First-principles data

Pb_{Ga} (site 2 of 2) in BaGa4O7 (space group Pmn21) (1 of 16 replaced) was studied in hybrid DFT (HSE06), where its calculated highest occupied to lowest unoccupied eigenvalue gap equals 1.642 eV, its net spin magnetisation per cell equals 1 Bohr magnetons and its highest spin magnetic moment among all atomic sites equals 0.312 Bohr magnetons.

Within MACE-MPA-0 (machine-learned potential), Sc3O (space group R-3c) is found to have a softest optical mode frequency at q = 0 (negative if unstable) of 134.3 1/cm.

Ni7As2Te (space group I4/mmm) was studied in hybrid DFT (HSE06) (remark: doubtful: it includes the strain energy of another functional's geometry), where its ΔH_f equals -0.18 eV per atom.

The (100) surface of Ti2Ag (space group I4/mmm) (5.8 Å film) was studied in DFT-LDA, where its WF equals 3.79 eV.

Within DFT (r2SCAN), a (100) slab of CoPt2Cu (space group I4/mmm) (5.7 Å thick film) is found to have a WF of 5.13 eV.

Within hybrid DFT (HSE06), As_{Mg} in magnesium metasilicate perovskite (1 of 8 replaced) is found to have a substitution energy E_sub of 8.11 eV.

Within PET-MAD-S 1.6+D3(BJ) (machine-learned potential), AlIn3Se10 (space group P1) is found to have a V/N of 27.0 Å^3/atom.

I_{S} (site 2 of 6) in scandium sesquisulfide (Sc2S3) (space group P-1) (1 of 24 replaced) was studied in DFT (r2SCAN), where its length of lattice vector a equals 6.425 Å, its b-axis lattice constant equals 6.415 Å, its unit cell dimension c equals 12.34 Å, its mean distance between the dopant and its 4 nearest neighbours equals 2.972 Å and its change in average atomic volume equals 1.397 %.

A (100)-oriented film of MgPtIn (≈14 Å thick, In → Al substitution at the outermost In sites) was studied in DFT (r2SCAN), where its density of electronic states g(E) within roughly 0.2 eV on either side of the Fermi level equals 0.236 states/eV per atom.

Within hybrid DFT (HSE06), the (11-20) surface of La2CoRhO6 (space group R-3) (11.2 Å film) (remark: doubtful: it includes the strain energy of another functional's geometry) is found to have a surface energy γ of 0.79 J m-2.

Within hybrid DFT (HSE06), a (100) slab of PdAu2Sn6 (space group C2/m) (15.1 Å thick film) is found to have a WF of 4.37 eV.

GaFeN2 (space group P-4m2) was studied in vdW-DF3-opt2, where its density of electronic states g(E) within roughly 0.4 eV on either side of the Fermi level equals 0.618 states/eV per atom.

A (11-20) slab of Rh2Sn3 (space group P63/mmc) (6.3 Å thick film) was studied in HSE12s (remark: doubtful: it includes the strain energy of another functional's geometry), where its surface energy γ equals 1.21 J m-2.

As measured, MnC2N2S2 (C2/m) has a band gap of 4.2 eV (powder, diffuse reflectance). Within rev-vdW-DF2, MnC2N2S2 (space group P-1) is found to have a calculated width of the largest electronic gap close to E_F of 0.715 eV and a calculated highest occupied to lowest unoccupied eigenvalue gap of 0.715 eV.

Within SevenNet-l3i5 (machine-learned potential), Pb4SnSe2Te3 (space group C2/m) is found to have a ΔH_f of -0.44 eV per atom.

V_{Al}[0] (site 6 of 7) in Al7P6As (space group R3m) (simulation box of 56 atoms) was studied in hybrid DFT (HSE06) (remark: doubtful: the moment doesn't fit the electron count, so bands are partly filled on this k-mesh), where its calculated width of the largest electronic gap close to E_F equals 0.921 eV, its calculated highest occupied to lowest unoccupied eigenvalue gap equals 0.000 eV, its net spin magnetisation per cell equals 1.5 Bohr magnetons and its highest spin magnetic moment among all atomic sites equals 0.316 Bohr magnetons.